PBE+D3(BJ) run on monoclinic Sn3VS6Se2 [P2/m], -0.8% (001) biaxial strain finished: density of states within about 0.4 eV of the Fermi level = 0.336 states/eV per atom, spin polarisation near the Fermi level = 50.69 %, largest spin moment on one atom = 0.862 μB, energy relative to the unstrained cell = 1.165 meV/atom, mean in-plane stress, positive in tension = -1.081 GPa
DFT (PBEsol) run on rhombohedral CaCO3 (calcium carbonate) [R-3c], P = 5 GPa finished: lowest optical phonon at the zone centre (negative if imaginary) = 57.88 cm⁻¹
PBE+D3(BJ) run on alpha-magnesium chloride finished: energy relative to the octahedral (1T) structure = 0.070 meV/atom
DFT (PBEsol) run on orthorhombic Nb3HfO8 [Immm], -3% (001) biaxial strain finished: theoretical band gap = 0.0 eV
PET-MAD-S 1.6 (machine-learned potential) run on Ga7As2Sb5 [R3m] (remark: without LO-TO splitting) finished: highest zone-center phonon = 259 cm⁻¹
DFT (PBEsol) run on Pb2ZrSnO6 [Fm-3m] finished: electron effective mass = 0.28 electron masses
DFT (PBEsol) run on monoclinic SnHf5N6 [C2/m] finished: shortest distance from Hf to its first shell of neighbours = 2.200 Å, longest distance from Hf to its first shell of neighbours = 2.312 Å
PBEsol+SOC run on hcp Au [P63/mmc], +1.6% biaxial strain in the (11-20) plane, other dimensions held (remark: doubtful) finished: density of states within about 0.2 eV of the Fermi level = 0.347 states/eV per atom
DFT (PBEsol) run on rhombohedral HfFe2BaO6 [R3], -2.4% (0001) biaxial strain finished: largest spin moment on one atom = 3.621 μB, energy relative to the unstrained cell = 13.84 meV/atom, mean in-plane stress, positive in tension = -7.623 GPa
DFT-LDA run on Ni3Hg2Ga [P4/mmm], +0.75% uniaxial strain along [110] finished: density of states within about 0.2 eV of the Fermi level = 0.574 states/eV per atom
PW91 run on trigonal ordered CuGa0.5Al0.5O2 [P-3m1] finished: electron effective mass = 0.54 electron masses
DFT (PBEsol) run on WMo2Si6 [C222] finished: volume = 13 Å³ per atom
SevenNet-l3i5+D3(BJ) (machine-learned potential) run on HfTiSi2N4O2 [P1] finished: shear modulus (Hill average) = 58.67 GPa, Young's modulus (Hill average) = 147.5 GPa
PBE+D3(BJ) run on rhombohedral ordered AlP0.5As0.5 [R3m], -3.6% (11-20) biaxial strain finished: energy relative to the unstrained cell = 28.96 meV/atom, mean in-plane stress, positive in tension = -6.013 GPa
r2SCAN+SOC run on LaRu3Si2 [P6/mmm], +1.5% uniaxial strain along [0001] (remark: doubtful: it relaxed to a cell whose proportions differ from the given one's by over 8%) finished: density of states within about 0.2 eV of the Fermi level = 0.402 states/eV per atom, energy relative to the unstrained cell = 2.825 meV/atom, uniaxial stress, positive in tension = 3.005 GPa
SevenNet-0 (machine-learned potential) run on MoSnS4 [Cmmm] (remark: doubtful: it relaxed to a cell whose proportions differ from the given one's by over 8%) finished: volume = 22 Å³ per atom
HSE06 hybrid DFT run on tetragonal ZrTi3CrN5 [I4mm], -2.4% (001) biaxial strain, out-of-plane dimension fixed finished: theoretical band gap = 0.0 eV
PBE+D3(BJ) run on hexagonal ordered Mo0.5W0.5S2 [P-6m2], +1% (0001) biaxial strain, out-of-plane dimension fixed finished: energy relative to the unstrained cell = 3.147 meV/atom, mean in-plane stress, positive in tension = 2.843 GPa
PET-MAD-S 1.6 (machine-learned potential) run on Ga3Al3N4P2 [Cm] (remark: without LO-TO splitting) finished: highest zone-center phonon = 732 cm⁻¹
DFT (PBEsol) run on tetragonal KClF4 (potassium tetrafluorochlorate) [I4/mcm], in the KBrF4 lattice (remark: without LO-TO splitting) finished: highest zone-center phonon = 549 cm⁻¹
PBE+D3(BJ) run on monoclinic CdAg2GeSe4 [C2] (remark: doubtful: so small a gap may close between the k-points) finished: theoretical band gap = 0.1 eV
HSE06 hybrid DFT run on trigonal ordered Cd0.25Zn0.75S [P3m1] finished: theoretical band gap = 2.8 eV; vs measured: Cd0.25Zn0.75S (alloy, P63mc): band gap 3.2 eV (film, optical absorption)
GFN1-xTB (tight binding) run on monoclinic GeSi2N4 [Pm], +1.5% (100) biaxial strain finished: electron effective mass = 0.80 electron masses
PBE+D3(BJ) run on trigonal AlInNSb [P3m1] finished: lowest optical phonon at the zone centre (negative if imaginary) = 60.21 cm⁻¹